DFT results

Within DFT-r2SCAN, the (010) face of BaNiF$_4$ (Cmc2$_1$, #36) (14.4 Å thin film) is found to have an electron affinity of 4.06 eV.
Within DFT-HSE06, a neutral $\mathrm{V_{P}}$ center (next to 1 Al and 3 Ga) in Ga$_4$AlP$_3$Sb$_2$ (Cm, #8) (30-atom host supercell, chemical potentials taken from the elemental phases) (remark: doubtful: it includes the strain energy of another functional's geometry) is found to have a formation energy of 3.78 eV.
Within HISS, a $\mathrm{Ir_{Ti}}$ center in BaTiO$_3$ (Amm2, #38) (1/6 substitution) (remark: doubtful) is found to have a calculated widest gap near the Fermi level of 2.294 eV. Experiment gives undoped BaTiO3 (P4mm) a band gap of 3.2 eV.
Within DFT-HSE06, a $\mathrm{W_{V}}$ center (site 3 of 3) in V$_{10}$Si$_6$C (P-31m, #162) (1/20 substitution) is found to have a density of states within about 0.4 eV of the Fermi level of 0.487 states/eV per atom.
Within HISS, the (11-20) face of BaAgZn$_2$ (R3m, #160) (9.0 Å thin film) (remark: doubtful: it includes the strain energy of another functional's geometry) is found to have a surface energy of 0.68 J/m².
Within DFT-PBEsol, the (100) surface of CaIn2Ga2 (I4/mmm) (4.6 Å film) is found to have a work function of 4.13 eV.
Within SevenNet-0 (machine-learned potential), a neutral Au vacancy in Sr2Au3Ga6 (P31m) (33-atom cell, from the pure elements) is found to have a formation energy of 1.05 eV.
Within DFT-HSE06, a $\mathrm{Rh_{Co}}$ center (site 2 of 2) in CaCo$_2$P$_2$ (P3$_2$21, #154) (1/12 substitution) (remark: doubtful: the k-points may have missed a band edge, or a crossing of bands) is found to have a calculated widest gap near the Fermi level of 0.752 eV and a calculated gap between filled and empty levels of 0.752 eV.